First-principles data

At the HSE06 hybrid DFT level, Mg$_3$Nb$_6$O$_{11}$ (space group P$\bar{3}$m1, no. 164) shows a theoretical E$_g$ (direct) of 1.68 eV.
According to HSE06 hybrid DFT, chalcopyrite cadmium germanium diphosphide has a theoretical E$_g$ (direct) of 1.75 eV. In experiments on CdGeP2 (I-42d), the band gap is 1.72 eV (chalcopyrite, 300 K, direct, undoped).
According to HSE06 hybrid DFT, AgCuCdSiTe$_4$ (space group I$\bar{4}$, no. 82) has a theoretical E$_g$ (direct) of 1.16 eV, a theoretical band gap including spin-orbit coupling of 0.94 eV, a ρ$_{calc}$ of 5.71 g/cm3 and an E$_{hull}$ (compound itself excluded from the hull) of 2 meV per atom.
According to HSE06 hybrid DFT, K$_2$HgSnSe$_4$ (space group I$\bar{4}$2m, no. 121) has a theoretical E$_g$ (direct) of 2.47 eV.
At the HSE06 hybrid DFT level, ordered Mg$_{0.2}$Zn$_{0.8}$O (space group Cmc2$_1$, no. 36) shows a theoretical E$_g$ (direct) of 3.01 eV. As measured, Mg0.2Zn0.8O (alloy, Fm-3m) has a smallest direct gap of 4.73 eV (film, abstract says band gap).
According to HSE06 hybrid DFT, Ba$_3$ZnO$_4$ (space group I4/mcm, no. 140) has a theoretical E$_g$ (direct) of 2.41 eV and a theoretical band gap including spin-orbit coupling of 2.32 eV.
According to HSE06 hybrid DFT, Sr$_4$Hf$_3$O$_{10}$ (space group I4/mmm, no. 139) has a theoretical E$_g$ (direct) of 5.53 eV.
At the HSE06 hybrid DFT level, CsNdZnTe$_3$ (space group Cmcm, no. 63) (remark: 4f levels left out) shows a theoretical E$_g$ (direct) of 2.05 eV and a theoretical band gap including spin-orbit coupling of 1.78 eV.
According to HSE06 hybrid DFT, Y$_3$CoO$_6$ (space group R$\bar{3}$, no. 148) has a theoretical E$_g$ (direct) of 4.51 eV.
According to HSE06 hybrid DFT, KSr$_2$BiF$_8$ (space group I4/mmm, no. 139) has a theoretical E$_g$ (direct) of 7.14 eV and a theoretical band gap including spin-orbit coupling of 5.84 eV.
At the HSE06 hybrid DFT level, lead carbodiimide (PbCN$_2$) (space group Pnma, no. 62) shows a theoretical E$_g$ (direct) of 2.88 eV.
According to HSEsol, CuNbO$_3$ (space group R3c, no. 161) has a theoretical E$_g$ (direct) of 2.09 eV, a ρ$_{calc}$ of 6.29 g/cm3 and an E$_{hull}$ (compound itself excluded from the hull) of 70 meV per atom. Experimentally, CuNbO3 (C2/m) has a smallest direct gap of 2.09 eV (powder, diffuse reflectance).
According to r2SCAN+U, MgMn8Si10O30 (space group P1) has a theoretical E$_g$ (direct) of 0.48 eV.
According to r2SCAN+rVV10, Cd2ZnSe3 (space group Imm2) has a theoretical E$_g$ (direct) of 1.18 eV. Measurements on Cd2ZnSe3 (alloy, P63mc) find a band gap of 1.99 eV (295 K, photoluminescence).
At the HSE06 hybrid DFT level, TiGeO$_4$ (space group P$\bar{4}$2$_1$m, no. 113) shows a theoretical E$_g$ (direct) of 3.27 eV.
At the HSE06+D3 level, CsKSn$_2$O$_3$ (space group R$\bar{3}$m, no. 166) shows a theoretical E$_g$ (direct) of 1.65 eV, a theoretical band gap including spin-orbit coupling of 1.56 eV, a ρ$_{calc}$ of 4.75 g/cm3 and an E$_{hull}$ (compound itself excluded from the hull) of 22 meV per atom.